Calculated properties

According to PET-OMat-S (machine-learned potential), ordered Sn$_{0.5}$Si$_{2.5}$N$_4$ (#6) (remark: without LO-TO splitting) has an ω$_{max}$(Γ) of 1065 cm^-1.

According to PBEsol, CoNi$_2$Ru (#44) (+0.75% uniaxial strain along [001]) has a net spin moment of 0.79 Bohr magnetons per atom.

At the HSE06+D3 level, C$_2$H$_6$Cl$_5$SeTa (#36) shows a calculated minimum direct energy gap of 3.322 eV and a directionally averaged hole effective mass (harmonic mean) of 5.561 m_0.

At the r2SCAN+D3(BJ) level, C$_{10}$H$_8$Br$_2$F$_2$Sb$_2$Pt (#2) (+1% biaxial strain in the (100) plane) shows an E(ε) − E(0) of 0.224 meV/atom and a ⟨σ$_∥$⟩ (tension positive) of 0.261 GPa.

At the PBEsol level, B$_4$MgMn$_2$W (#47) (on the lattice of MgCrMn2B4) shows a calculated E$_{gap}$ of 0.00 eV.

At the HSE06+D3 level, C$_4$H$_9$NO$_2$Te (#2) shows a calculated minimum direct energy gap of 3.982 eV.

According to r2SCAN, ordered La$_2$Ni$_3$RhSi$_{0.5}$Ge$_{3.5}$ (#121) has a bulk modulus of 125 GPa.

At the HSE12s level, ordered Ta$_{0.5}$Nb$_{0.5}$Zn$_3$ (#123) shows a mean atomic volume of 15.2 Å^3/atom.

According to HSE06, Ag$_2$Cu$_4$In$_2$Ni (#12) has a calculated E$_{gap}$ of 0.00 eV.

According to rVV10, H$_8$N$_2$S$_2$Si$_4$ (#15) has a calculated E$_{gap}$ of 2.78 eV.

According to HSE06, Ca$_2$Hf$_7$O$_{16}$ (#148) has a calculated minimum direct energy gap of 6.071 eV.

At the HISS level, AlFe$_2$Ir$_2$SnTi$_2$ (#115) (-1% uniaxial strain along [110]) shows a net spin moment of 0.12 Bohr magnetons per atom.

At the PBEsol level, O$_9$Pb$_3$Ti$_2$Zr (#6) shows an E$_{form}$ of -2.42 eV atom⁻¹.

According to PET-OMat-S (machine-learned potential), CoIr$_2$Zr$_4$ (#166) has a lowest Γ-point phonon frequency excluding acoustic modes (imaginary reported as negative) of 76.53 cm^-1.

At the PET-OMAD-S (machine-learned potential) level, Cu9In4 (P-43m) (at 10 GPa) shows a mean atomic volume of 13.3 Å^3/atom.

At the HSE06+D3 level, Pt$_2$SSe$_5$Sn (#156) (-3.6% biaxial strain in the (0001) plane) shows a mean atomic volume of 22.0 Å^3/atom.

According to rVV10, C$_7$H$_5$Br$_2$NO$_2$ (#2) has a mean atomic volume of 12.0 Å^3/atom. When it is measured, the volume is 12.35 Å³/atom (293 K, diffraction).

According to PBEsol, Hf2InC MAX phase (P63/mmc) has an E$_{form}$ of -0.79 eV atom⁻¹.

At the LDA level, CoCuTi$_2$ (#139) shows a mean density of states in a window of roughly ±0.2 eV centred on E$_F$ of 1.163 states/eV per atom and a maximum atom-resolved spin moment of 0.000 Bohr magnetons.

According to PBEsol, AlInMn$_2$N (#123) has a mean density of states in a window of roughly ±0.2 eV centred on E$_F$ of 0.626 states/eV per atom, a spin polarization near the Fermi level of -26.75 %, a maximum atom-resolved spin moment of 2.629 Bohr magnetons, a magnetocrystalline anisotropy energy (positive for an easy axis) of 0.246 meV/atom, a magnetocrystalline anisotropy energy density (positive for an easy axis) of 3.106 MJ/m³ and an orbital moment m$_{orb}$ of the most strongly magnetic element of 0.016 Bohr magnetons.

At the PET-OMat-S (machine-learned potential) level, Mn$_3$Pd$_4$ (#12) (remark: not the ground state) shows an E$_{form}$ of -0.14 eV atom⁻¹.

At the HSE12s level, AsHgSb (#156) (remark: doubtful: it includes the strain energy of another functional's geometry) shows an energy relative to the R3m phase of 0.54 meV/atom.

According to PBEsol, Co$_2$CuO$_5$Zn$_2$ (#38) has a mean density of states in a window of roughly ±0.2 eV centred on E$_F$ of 0.627 states/eV per atom, a spin polarization near the Fermi level of -62.77 % and a maximum atom-resolved spin moment of 1.603 Bohr magnetons.

At the PBEsol level, MnNiTa$_2$ (#123) shows a mass density of 14.13 g/cm3, a mean NN distance of 2.621 Å, an a of 3.038 Å, a lattice constant c of 6.055 Å and an average Ni-site bond length (14 nearest neighbors) of 2.810 Å.